Computed values

In the lab, Ti2O3 (R-3c) shows a = 5.148, c = 13.63 Å (corundum type). When α-titanium(III) oxide is calculated with optB86b-vdW, the cell length a is 5.077 Å and the c-axis length is 13.884 Å.
Experimentally, TaC (Fm-3m) has a formation enthalpy of -34.1 kcal/mol, or -0.739 eV/atom (298.15 K). When rock-salt tantalum carbide is calculated with LAK, the formation energy is -0.61 eV per atom.
Measurements on CaMn2O4 (Pbcm) find a = 3.149, b = 9.98, c = 9.66 Å (280 K, diffraction, on the paper's own axes). When marokite (CaMn2O4) is calculated with rVV10, the cell length a is 3.209 Å, the cell parameter along the b axis is 10.036 Å and the c-axis length is 9.735 Å.
When pseudo-hollandite TlCr5Se8 (single point on the r2SCAN geometry) is calculated with r2SCANh, the theoretical band gap is 1.01 eV.
In the lab, C (Fd-3m) shows a refractive index of 2.42 (diamond, at 514.5 nm). In the lab, C (graphite, P63/mmc) shows a size of the birefringence of 0.5 (single crystal). We ran RPBE on C [Fd-3m] (remark: of the electrons alone, at long wavelengths) and found that its index of refraction is 2.43 and its optical anisotropy Δn is 0.000.
In experiments on MnO (Fm-3m), the zone-centre TO phonon is 262 cm⁻¹ (main resonance of two-oscillator fit, IR reflectivity oscillator fit). When rock-salt manganese(II) oxide [Fm-3m, #225] is calculated with DFT-LDA (remark: the mean of the levels into which its lower symmetry splits it; negative for an imaginary frequency, though too near zero to be told from a real one), the zone-center TO phonon frequency is -16.3 1/cm.
In the lab, CaAlSiN3 (alloy, Cmc21) shows a band gap of 5.0 eV. We ran HSE06 hybrid DFT on CaAlSiN3 [Cc] and found that its theoretical smallest direct gap is 4.77 eV.
When YAlO3 (P63/mmc) is measured, the volume is 12.34 Å³/atom (diffraction). When hexagonal yttrium orthoaluminate is calculated with HSE06+D3, the average volume per atom is 11.4 Å^3/atom.
When Ba2V4Te3O18 [C2/c] (on the r2SCAN structure) is calculated with r2SCAN0, the theoretical band gap is 5.16 eV.
We ran r2SCANh on potassium peroxide (K2O2) [Cmce, #64] and found that its theoretical smallest direct gap is 3.89 eV.
In experiments on MgFe2O4 (spinel, Fd-3m), the refractive index is 2.35 (at 589 nm). We ran PBE0 on inverse spinel magnesium ferrite [Imma, #74] (remark: of the electrons alone, at long wavelengths) and found that its index of refraction is 2.15 and its optical anisotropy Δn is 0.0637.
As measured, CuInS2 (I-42d) has a band gap of 1.5 eV (chalcopyrite, 298 K). We ran B3LYP on chalcopyrite CuInS2 [I-42d] (on the r2SCAN structure) and found that its theoretical band gap is 1.45 eV.
As measured, Na2S (Fm-3m) has a formation enthalpy of -365 kJ/mol (298 K, thermochemical tables). When antifluorite sodium sulfide [Fm-3m, #225] is calculated with r2SCAN+rVV10, the formation energy is -1.27 eV per atom.
We ran RPBE on BaV2O6·H2O [P212121] (remark: it relaxed far from the starting structure) and found that its theoretical band gap is 3.04 eV.
Measurements on GeS (Pnma) find a volume of 20.48 Å³/atom (diffraction). When orthorhombic germanium monosulfide is calculated with DFT (PBE), the average volume per atom is 22.0 Å^3/atom.
Experimentally, Nb3Br8 (R-3m) has a highest zone-centre phonon of 310 cm⁻¹ (300 K, polarized Raman scattering). We ran RPBE on triniobium octabromide (Nb3Br8) [R-3m, #166] (remark: it relaxed far from the starting structure; without LO-TO splitting) and found that its highest optical phonon frequency at Γ is 287 1/cm.